formula  symmetry  case  theory  remark  result  experiment
SnSiGe₂  P-4m2  (100) in-plane biaxial strain of +1.5%  DFT (PBE)  -  lattice constant c 6.022 Å; density 4.623 g/cm³; mean distance to the nearest neighbour 2.529 Å; shortest distance from Ge to its first shell of neighbours 2.480 Å; longest distance from Ge to its first shell of neighbours 2.667 Å; strain normal to the (100) plane -0.729 %  -
InAlO₃  R3c  -  DFT (r2SCAN)  doubtful  lattice constant c 13.32 Å  -
α-cristobalite silicon dioxide  P4₁2₁2  -  DFT (PBEsol)  doubtful  lattice constant c 7.036 Å  a = 4.97, c = 6.92 Å (α cristobalite)
Mo₄SSeTe₆  P3m1  (10-10) in-plane biaxial strain of +1%  rev-vdW-DF2  -  lattice constant c 27.72 Å; density 7.245 g/cm³; mean distance to the nearest neighbour 2.650 Å; shortest distance from Mo to its first shell of neighbours 2.463 Å; longest distance from Mo to its first shell of neighbours 2.740 Å; strain normal to the (10-10) plane -0.319 %  -
In₂PBi  R3m  uniaxially strained by -2.4% along [11-20]  DFT (PBEsol)  -  lattice constant c 22.20 Å; density 6.283 g/cm³; mean distance to the nearest neighbour 2.635 Å; shortest distance from Bi to its first shell of neighbours 2.821 Å; longest distance from Bi to its first shell of neighbours 2.914 Å; mean transverse strain 0.842 %  -
Pt₂Cu₃  R-3m  (11-20) in-plane biaxial strain of -1%  DFT (PBE)  -  lattice constant c 31.97 Å; density 14.31 g/cm³; mean distance to the nearest neighbour 2.562 Å; shortest distance from Cu to its first shell of neighbours 2.510 Å; longest distance from Cu to its first shell of neighbours 2.727 Å  -
lead metastannate  P4mm  -  DFT (PBEsol)  doubtful  lattice constant c 4.133 Å  -
BaZnF4  R-3m  at 5 GPa  DFT (PBEsol)  doubtful  lattice constant c 17.85 Å  -
ScGaN₂  P-4m2  uniaxially strained by +3% along [100]  DFT (PBEsol)  -  lattice constant c 4.575 Å; density 4.578 g/cm³; mean distance to the nearest neighbour 2.009 Å; shortest distance from Sc to its first shell of neighbours 2.071 Å; longest distance from Sc to its first shell of neighbours 2.083 Å; mean transverse strain -0.948 %  -
Sr₃Ti₂SnO₉  P4/mmm  uniaxially strained by -1.2% along [100]  DFT (PBE)  -  lattice constant c 12.01 Å; density 5.404 g/cm³; mean distance to the nearest neighbour 2.134 Å; shortest distance from O to its first shell of neighbours 1.947 Å; longest distance from O to its first shell of neighbours 2.098 Å; mean transverse strain 0.285 %  -
InPS₄  I-4  (100) in-plane biaxial strain of -0.75%  DFT (r2SCAN)  -  lattice constant c 8.979 Å; density 3.070 g/cm³; mean distance to the nearest neighbour 2.123 Å; shortest distance from S to its first shell of neighbours 2.047 Å; longest distance from S to its first shell of neighbours 2.049 Å; strain normal to the (100) plane 0.512 %  unstrained InPS4 (tetragonal, I-4): c = 9.02 Å, density = 3.177 g/cm³ (calculated from X-ray cell)
Sr2TiVO6  P4/mmm  +1.6% biaxial strain in the (100) plane  DFT (PBE)  -  lattice constant c 3.961 Å; density 5.040 g/cm³; mean distance to the nearest neighbour 2.112 Å; shortest distance from Sr to its first shell of neighbours 2.739 Å; longest distance from Sr to its first shell of neighbours 2.810 Å; strain normal to the (100) plane -0.970 %  -
GaFeO₃  R-3  uniaxially strained by -3% along [1-100]  DFT (PBEsol)  -  lattice constant c 13.66 Å; density 5.884 g/cm³; mean distance to the nearest neighbour 1.917 Å; shortest distance from Ga to its first shell of neighbours 1.921 Å; longest distance from Ga to its first shell of neighbours 2.086 Å; mean transverse strain 1.054 %  unstrained GaFeO3 (orthorhombic, Pna21): density = 5.53 g/cm³ (single crystal, X-ray density, Ga(2-x)Fe(x)O3 with x near 1, X-ray diffraction)
RbKMnF₄  I4mm  (100) in-plane biaxial strain of +1.5%  DFT (PBE)  -  lattice constant c 13.92 Å; density 3.298 g/cm³; mean distance to the nearest neighbour 2.328 Å; shortest distance from F to its first shell of neighbours 2.124 Å; longest distance from F to its first shell of neighbours 2.176 Å; strain normal to the (100) plane -0.948 %  -
EuFe₂PAs  I4mm  uniaxially strained by -0.8% along [100]  DFT (PBE)  -  lattice constant c 10.77 Å; density 7.619 g/cm³; mean distance to the nearest neighbour 2.401 Å; shortest distance from Eu to its first shell of neighbours 3.133 Å; longest distance from Eu to its first shell of neighbours 3.883 Å; mean transverse strain 0.392 %  -
MgZnO₂  R3m  (10-10) in-plane biaxial strain of -2%  DFT (PBE)  -  lattice constant c 15.59 Å; density 4.202 g/cm³; mean distance to the nearest neighbour 1.976 Å; shortest distance from Mg to its first shell of neighbours 1.973 Å; longest distance from Mg to its first shell of neighbours 1.980 Å; strain normal to the (10-10) plane 1.951 %  -
wurtzite cuprous chloride  P6₃mc  uniaxially strained by -3% along [11-20]  DFT (PBE)  -  lattice constant c 6.371 Å; density 4.149 g/cm³; mean distance to the nearest neighbour 2.320 Å; shortest distance from Cu to its first shell of neighbours 2.320 Å; longest distance from Cu to its first shell of neighbours 2.361 Å; mean transverse strain 1.121 %  unstrained CuCl (P63mc): a = 3.91, c = 6.42 Å (high-temperature form, above 412 C); unstrained CuCl (nantokite, F-43m): density = 4.14 g/cm³ (measured specific gravity)
RuCoRh  I4mm  -  DFT (PBEsol)  doubtful  lattice constant c 10.80 Å  -
Co₃Ni₂Si₁₀  R-3m  (11-20) in-plane biaxial strain of -0.8%  DFT (PBE)  -  lattice constant c 46.34 Å; density 4.956 g/cm³; mean distance to the nearest neighbour 2.288 Å; shortest distance from Co to its first shell of neighbours 2.251 Å; longest distance from Co to its first shell of neighbours 2.338 Å; strain normal to the (11-20) plane 0.625 %  -
TiTaCAl  R3m  uniaxially strained by +1.5% along [11-20]  DFT (PBE)  -  lattice constant c 21.03 Å; density 7.700 g/cm³; mean distance to the nearest neighbour 2.323 Å; shortest distance from C to its first shell of neighbours 2.105 Å; longest distance from C to its first shell of neighbours 2.190 Å; mean transverse strain -0.347 %  -
Ti₂Mo₂CN  I-4m2  (100) in-plane biaxial strain of +1.2%  DFT (PBE)  -  lattice constant c 8.630 Å; density 6.688 g/cm³; mean distance to the nearest neighbour 2.035 Å; shortest distance from N to its first shell of neighbours 2.055 Å; longest distance from N to its first shell of neighbours 2.148 Å; strain normal to the (100) plane -0.675 %  -
ilmenite-type zinc metagermanate  -  uniaxially strained by +1% along [1-100]  DFT (PBE)  -  lattice constant c 14.06 Å; density 5.948 g/cm³; mean distance to the nearest neighbour 1.925 Å; shortest distance from O to its first shell of neighbours 1.897 Å; longest distance from O to its first shell of neighbours 2.028 Å; mean transverse strain -0.308 %  ZnGeO3 (ilmenite type, high-pressure phase, R-3): a = 4.957, c = 13.86 Å
WC-type molybdenum phosphide  -  uniaxially strained by -2% along [11-20]  DFT (PBEsol)  -  lattice constant c 3.186 Å; density 7.535 g/cm³; mean distance to the nearest neighbour 2.429 Å; shortest distance from P to its first shell of neighbours 2.429 Å; longest distance from P to its first shell of neighbours 2.440 Å; mean transverse strain 0.502 %  unstrained MoP (P-6m2): density = 7.34 g/cm³; unstrained MoP (WC type, P-6m2): a = 3.23, c = 3.2 Å
SrRu2As2  I4/mmm  -2% uniaxial strain along [100]  DFT (PBEsol)  -  lattice constant c 11.13 Å; density 7.681 g/cm³; mean distance to the nearest neighbour 2.578 Å; shortest distance from Ru to its first shell of neighbours 2.395 Å; longest distance from Ru to its first shell of neighbours 2.415 Å; mean transverse strain 0.924 %  unstrained SrRu2As2 (ThCr2Si2-type tetragonal, I4/mmm): a = 4.171, c = 11.184 Å (powder XRD)
Ga₂SeS  R3m  -  PBE+D3(BJ)  doubtful  lattice constant c 23.50 Å  -
Y₂CrMnO₆  P-6m2  (10-10) in-plane biaxial strain of -1.2%  DFT (PBE)  -  lattice constant c 11.53 Å; density 5.037 g/cm³; mean distance to the nearest neighbour 1.998 Å; shortest distance from Y to its first shell of neighbours 2.260 Å; longest distance from Y to its first shell of neighbours 2.288 Å; strain normal to the (10-10) plane 1.284 %  -
LaCrGe₃  P6₃/mmc  (10-10) in-plane biaxial strain of +3%  DFT (PBEsol)  -  lattice constant c 5.822 Å; density 7.056 g/cm³; mean distance to the nearest neighbour 2.615 Å; shortest distance from Ge to its first shell of neighbours 2.484 Å; longest distance from Ge to its first shell of neighbours 2.677 Å; strain normal to the (10-10) plane -1.463 %  unstrained LaCrGe3 (P63/mmc): a = 6.176, c = 5.745 Å (295 K, neutron powder diffraction)
ZnPb3O4  P4mm  +1% uniaxial strain along [100]  PBE+D3(BJ)  -  lattice constant c 9.092 Å; density 8.490 g/cm³; mean distance to the nearest neighbour 2.222 Å; shortest distance from O to its first shell of neighbours 2.027 Å; longest distance from O to its first shell of neighbours 2.360 Å; mean transverse strain -0.513 %  -
GeBi₂S₄  R-3m  -  rev-vdW-DF2  doubtful  lattice constant c 44.15 Å  -
ferroelectric LN  -  uniaxially strained by -1% along [11-20]  DFT (PBE)  -  lattice constant c 14.04 Å; density 4.529 g/cm³; mean distance to the nearest neighbour 1.917 Å; shortest distance from Li to its first shell of neighbours 2.060 Å; longest distance from Li to its first shell of neighbours 2.278 Å; mean transverse strain 0.249 %  unstrained LiNbO3 (hexagonal, R3c): a = 5.15, c = 13.86 Å (single crystal); unstrained LiNbO3 (ilmenite, R3c): density = 4.628 g/cm³ (single crystal)
Sr₃HfTiO₇  I4mm  uniaxially strained by -2.4% along [100]  DFT (PBEsol)  -  lattice constant c 20.58 Å; density 6.172 g/cm³; mean distance to the nearest neighbour 2.116 Å; shortest distance from Ti to its first shell of neighbours 1.940 Å; longest distance from Ti to its first shell of neighbours 2.010 Å; mean transverse strain 0.507 %  -
Re₂SSe₂Te  P3m1  -  PBE+D3(BJ)  doubtful  lattice constant c 12.73 Å  -